SrSnNb₂O₈ (strontium tin niobium oxide) (space group C2/m) | DFT-r2SCAN | ΔE_f: -2.67 eV/atom
GeSi₅ (space group Cmc2₁) | DFT-r2SCAN | ΔE_f: 0.12 eV/atom
Mg₂Cd₂Se₃S (space group P1) | PET-MAD-S 1.6 (machine-learned potential) | ΔE_f: -1.09 eV/atom
Zn-La compound Zn₄La (space group I4/mmm) | vdW-DF-C09 | ΔE_f: -0.24 eV/atom [measured: Zn4La (Cmcm): formation enthalpy = -162 kJ/mol (give or take 0.031, at 298 K, by solution calorimetry in tin)]
Sc₂Al₃N₅ (scandium aluminum nitride) (space group Imm2) | r2SCAN+SOC | ΔE_f: -1.63 eV/atom
GaAl4PAs4 (space group Imm2) | rMS-RPBEl | ΔE_f: -0.51 eV/atom
ZrCo2Si2 (space group I4/mmm) | DFT (LDA) (remark: doubtful: it includes the strain energy of another functional's geometry) | ΔE_f: -0.91 eV/atom
MgZn₂Se₂Te (space group Cmc2₁) | DFT-r2SCAN | ΔE_f: -0.94 eV/atom
Ta-Mo compound Ta₃Mo₅ (space group Im-3m) | DFT (LDA) | ΔE_f: -0.16 eV/atom
YPd₂B₂C (space group I4/mmm) | AM05+SOC (remark: doubtful: it includes the strain energy of another functional's geometry) | ΔE_f: -0.52 eV/atom
GaAl₄N₂P₃ (space group I-4m2) | DFT-PBEsol | ΔE_f: -0.65 eV/atom
CsNaCd₂Sb₂ (cesium sodium cadmium antimonide) (space group P-3m1) | DFT-PBEsol | ΔE_f: -0.36 eV/atom
Al₃BN₂P₂ (space group P-4m2) | DFT-PBEsol | ΔE_f: -0.77 eV/atom
In3As2Sb (space group Cmc21) | DFT-PBEsol | ΔE_f: -0.13 eV/atom
Mg4GaSn (space group P4/mmm) | DFT-r2SCAN | ΔE_f: -0.18 eV/atom
NbVRuC (niobium vanadium ruthenium carbide) (space group P-6m2) | r2SCAN+SOC | ΔE_f: -0.41 eV/atom
Hf-Ni-Ga compound Hf₃Ni₂Ga (space group P4/mmm) | DFT-PBEsol | ΔE_f: -0.42 eV/atom
HgZn₅S₆ (mercury zinc sulfide) (space group P3m1) | WC | ΔE_f: -0.70 eV/atom
CdAlGaSe₃Te (space group P1) | WC (remark: doubtful: it includes the strain energy of another functional's geometry) | ΔE_f: -0.58 eV/atom
Ta-Pd-Rh-Al compound Ta₂PdRh₃Al₂ (space group I4mm) | SCAN+rVV10 | ΔE_f: -0.91 eV/atom
K₂RhO₂F (space group P-3m1) | DFT-HSE06 | ΔE_f: -1.66 eV/atom
NbMo₃S₈ (niobium molybdenum sulfide) (space group R3m) | rMS-RPBEl (remark: doubtful: it includes the strain energy of another functional's geometry) | ΔE_f: -0.78 eV/atom
CaYAgGa (space group F-43m) | vdW-DF-C09 | ΔE_f: -0.49 eV/atom
Sc-Ti-Al compound ScTiAl₄ (space group F-43m) | PET-OMat-S (machine-learned potential) | ΔE_f: -0.40 eV/atom
In₂AsSb (space group Pmm2) | PET-MAD-S 1.6 (machine-learned potential) | ΔE_f: -0.29 eV/atom
NaAlS₂ (sodium aluminum sulfide) (space group P-4m2) | RPA@r2SCAN | ΔE_f: -1.50 eV/atom
Au-Sn compound AuSn₂ (space group Pnnm) | DFT-PBEsol | ΔE_f: -0.17 eV/atom [measured: AuSn2 (Pbca): formation enthalpy = -10.14 kcal/mol (298.15 K)]
Hf-Zr-Mo-Pt compound HfZrMoPt (space group P4mm) | WC (remark: doubtful: it includes the strain energy of another functional's geometry) | ΔE_f: -0.63 eV/atom
InSc₃O₆ (indium scandium oxide) (space group R-3) | AM05 | ΔE_f: -3.04 eV/atom
YTl2BiS4 (space group P2/m) | DFT-r2SCAN | ΔE_f: -1.14 eV/atom
Pb₄HgS₅ (lead mercury sulfide) (space group R-3m) | DFT (LDA) (remark: doubtful: it includes the strain energy of another functional's geometry) | ΔE_f: -0.52 eV/atom
HfNbCGa (space group P6₃mc) | DFT (LDA) | ΔE_f: -0.74 eV/atom